Calculations on AgNi2CoF8 (Cmmm, No. 65) (300 K) with r2SCAN+U yield a phonon thermal conductivity (κ_ph) of 4.5 W m-1 K-1, a lattice contribution to thermal conductivity in the isotopically pure limit of 4.5 W m-1 K-1, a lattice thermal conductivity at a crystallite size of 100 nm of 3.9 W m-1 K-1, a thermal diffusivity due to phonons of 1.5 mm²/s, a volumetric heat capacity at constant volume of 2.97 MJ/(m³ K) and a heat-capacity-weighted anharmonic linewidth (% of frequency) of 3.7.
With r2SCAN+rVV10, we obtain for emplectite (BiCuS2) (300 K) a phonon thermal conductivity (κ_ph) of 2.9 W m-1 K-1, a lattice contribution to thermal conductivity in the isotopically pure limit of 2.9 W m-1 K-1, a lattice thermal conductivity at a crystallite size of 100 nm of 1.7 W m-1 K-1, a thermal diffusivity due to phonons of 1.6 mm²/s, a volumetric heat capacity at constant volume of 1.79 MJ/(m³ K) and a heat-capacity-weighted anharmonic linewidth (% of frequency) of 3.7. In experiments on BiCuS2 (Pnma), the thermal conductivity is 0.5 W/(m K) (300 K).
With DFT (r2SCAN), we obtain for ZnTi(BO3)2 (P21/c, No. 14) (600 K) a lattice thermal conductivity (κ_l) along [100] of 2.2 W m-1 K-1, a lattice thermal conductivity along the b axis of 1.8 W m-1 K-1 and a lattice part of the thermal conductivity along c of 2.4 W m-1 K-1.
With DFT (r2SCAN), we obtain for CaCoOS (P63mc) (at 300 K) a phonon thermal conductivity (κ_ph) of 9.1 W m-1 K-1, a lattice contribution to thermal conductivity in the isotopically pure limit of 9.2 W m-1 K-1, a lattice thermal conductivity at a crystallite size of 100 nm of 6.2 W m-1 K-1, a thermal diffusivity due to phonons of 4.3 mm²/s, a volumetric heat capacity at constant volume of 2.15 MJ/(m³ K) and a heat-capacity-weighted anharmonic linewidth (% of frequency) of 1.2.
With DFT (r2SCAN), we obtain for NaNbSeS (P63mc, No. 186) (300 K) a phonon thermal conductivity (κ_ph) of 10 W m-1 K-1, a lattice contribution to thermal conductivity in the isotopically pure limit of 11 W m-1 K-1, a lattice thermal conductivity at a crystallite size of 100 nm of 6.8 W m-1 K-1, a thermal diffusivity due to phonons of 5.2 mm²/s, a volumetric heat capacity at constant volume of 1.97 MJ/(m³ K) and a heat-capacity-weighted anharmonic linewidth (% of frequency) of 0.83.
Calculations on ZnGaAlO4 (Imma, No. 74) (300 K) with DFT (r2SCAN) yield a lattice thermal conductivity (κ_l) along [100] of 24 W m-1 K-1, a lattice thermal conductivity along the b axis of 24 W m-1 K-1 and a lattice part of the thermal conductivity along c of 23 W m-1 K-1.
With r2SCAN+U, we obtain for Rh2O3(II)-type Fe2O3 (600 K) a phonon thermal conductivity (κ_ph) of 4.5 W m-1 K-1, a lattice contribution to thermal conductivity in the isotopically pure limit of 4.5 W m-1 K-1, a lattice thermal conductivity at a crystallite size of 100 nm of 3.7 W m-1 K-1, a thermal diffusivity due to phonons of 1.1 mm²/s, a volumetric heat capacity at constant volume of 3.91 MJ/(m³ K) and a heat-capacity-weighted anharmonic linewidth (% of frequency) of 5.2.
With DFT (r2SCAN), we obtain for Y3IrO6 (R-3, No. 148) (300 K) a lattice thermal conductivity (κ_l) along [100] of 9.5 W m-1 K-1, a lattice thermal conductivity along the b axis of 9.5 W m-1 K-1 and a lattice part of the thermal conductivity along c of 6.5 W m-1 K-1.
With DFT (r2SCAN), we obtain for CaMgF4 (C2/c, No. 15) (300 K) a phonon thermal conductivity (κ_ph) of 4.3 W m-1 K-1, a lattice contribution to thermal conductivity in the isotopically pure limit of 4.3 W m-1 K-1, a lattice thermal conductivity at a crystallite size of 100 nm of 3.6 W m-1 K-1, a thermal diffusivity due to phonons of 1.5 mm²/s, a volumetric heat capacity at constant volume of 2.85 MJ/(m³ K) and a heat-capacity-weighted anharmonic linewidth (% of frequency) of 3.1.
Calculations on ordered ZnSn0.5Ge0.5N2 (Pmn21, No. 31) (600 K) with DFT (r2SCAN) yield a lattice thermal conductivity (κ_l) along [100] of 21 W m-1 K-1, a lattice thermal conductivity along the b axis of 17 W m-1 K-1 and a lattice part of the thermal conductivity along c of 20 W m-1 K-1.
Calculations on ordered In0.25Ga0.75N (Cm, No. 8) (300 K) with DFT (r2SCAN) yield a lattice thermal conductivity (κ_l) along [100] of 70 W m-1 K-1, a lattice thermal conductivity along the b axis of 94 W m-1 K-1 and a lattice part of the thermal conductivity along c of 76 W m-1 K-1. In the lab, In0.25Ga0.75N (alloy, P63mc) shows a thermal conductivity of 2.8 W/(m K) (film, 608 nm, 295 K, time-domain thermoreflectance).
With DFT (r2SCAN), we obtain for Cu2CdGeSe3S (Cm) (at 300 K) a lattice thermal conductivity (κ_l) along [100] of 4.5 W m-1 K-1, a lattice thermal conductivity along the b axis of 3.9 W m-1 K-1 and a lattice part of the thermal conductivity along c of 4.1 W m-1 K-1.
Calculations on BiFe(BO3)2 (R-3) (at 600 K) with r2SCAN+U yield a lattice thermal conductivity (κ_l) along [100] of 2.9 W m-1 K-1, a lattice thermal conductivity along the b axis of 2.9 W m-1 K-1 and a lattice part of the thermal conductivity along c of 2.3 W m-1 K-1.
With r2SCAN+rVV10, we obtain for ordered CuGa0.5Al0.5Te2 (I-4, No. 82) (600 K) a phonon thermal conductivity (κ_ph) of 5.2 W m-1 K-1, a lattice contribution to thermal conductivity in the isotopically pure limit of 5.3 W m-1 K-1, a lattice thermal conductivity at a crystallite size of 100 nm of 2.6 W m-1 K-1, a thermal diffusivity due to phonons of 3.5 mm²/s, a volumetric heat capacity at constant volume of 1.52 MJ/(m³ K) and a heat-capacity-weighted anharmonic linewidth (% of frequency) of 3.1.
Calculations on Ca2Ag3RuO6 (C2/m, No. 12) (600 K) with DFT (r2SCAN) yield a lattice thermal conductivity (κ_l) along [100] of 2.5 W m-1 K-1, a lattice thermal conductivity along the b axis of 2.5 W m-1 K-1 and a lattice part of the thermal conductivity along c of 3.8 W m-1 K-1.
With DFT (r2SCAN), we obtain for SrAl2GeO6 (C2/c, No. 15) (600 K) a lattice thermal conductivity (κ_l) along [100] of 1.6 W m-1 K-1, a lattice thermal conductivity along the b axis of 1.4 W m-1 K-1 and a lattice part of the thermal conductivity along c of 2.3 W m-1 K-1.
Calculations on ordered GeSe0.75S0.25 (P-1, No. 2) (600 K) with r2SCAN+rVV10 yield a phonon thermal conductivity (κ_ph) of 1.9 W m-1 K-1, a lattice contribution to thermal conductivity in the isotopically pure limit of 2.0 W m-1 K-1, a lattice thermal conductivity at a crystallite size of 100 nm of 1.6 W m-1 K-1, a thermal diffusivity due to phonons of 1.1 mm²/s, a volumetric heat capacity at constant volume of 1.78 MJ/(m³ K) and a heat-capacity-weighted anharmonic linewidth (% of frequency) of 2.4.
Calculations on KPt2S3 (R-3m, No. 166) (600 K) with DFT (r2SCAN) yield a lattice thermal conductivity (κ_l) along [100] of 2.3 W m-1 K-1, a lattice thermal conductivity along the b axis of 2.3 W m-1 K-1 and a lattice part of the thermal conductivity along c of 0.33 W m-1 K-1.
With r2SCAN+rVV10, we obtain for Cs2NaYSb2 (Ibam) (at 300 K) a phonon thermal conductivity (κ_ph) of 1.2 W m-1 K-1, a lattice contribution to thermal conductivity in the isotopically pure limit of 1.2 W m-1 K-1, a lattice thermal conductivity at a crystallite size of 100 nm of 0.85 W m-1 K-1, a thermal diffusivity due to phonons of 1.2 mm²/s, a volumetric heat capacity at constant volume of 0.98 MJ/(m³ K) and a heat-capacity-weighted anharmonic linewidth (% of frequency) of 2.3.
Calculations on SrPtSbO6 (P312, No. 149) (300 K) with DFT (r2SCAN) (remark: metallic, and in good metals electrons carry most of the heat; the lattice part leaves out scattering by electrons, so may be too high) yield a lattice thermal conductivity (κ_l) along [100] of 6.7 W m-1 K-1, a lattice thermal conductivity along the b axis of 6.7 W m-1 K-1 and a lattice part of the thermal conductivity along c of 3.1 W m-1 K-1.
Calculations on Cu3(OH)2F4 (P21/c) (at 300 K) with DFT (r2SCAN) yield a lattice thermal conductivity (κ_l) along [100] of 2.8 W m-1 K-1, a lattice thermal conductivity along the b axis of 2.2 W m-1 K-1 and a lattice part of the thermal conductivity along c of 4.0 W m-1 K-1.
With DFT (r2SCAN), we obtain for AgSnF6 (P-1, No. 2) (300 K) a lattice thermal conductivity (κ_l) along [100] of 2.9 W m-1 K-1, a lattice thermal conductivity along the b axis of 2.1 W m-1 K-1 and a lattice part of the thermal conductivity along c of 3.4 W m-1 K-1.
Calculations on KV5Se8 (Cm) (at 300 K) with DFT (r2SCAN) yield a lattice thermal conductivity (κ_l) along [100] of 1.2 W m-1 K-1, a lattice thermal conductivity along the b axis of 2.8 W m-1 K-1 and a lattice part of the thermal conductivity along c of 1.1 W m-1 K-1.
Calculations on CsIn7S9 (Pmmn, No. 59) (300 K) with r2SCAN+rVV10 yield a lattice thermal conductivity (κ_l) along [100] of 2.1 W m-1 K-1, a lattice thermal conductivity along the b axis of 0.57 W m-1 K-1 and a lattice part of the thermal conductivity along c of 0.92 W m-1 K-1.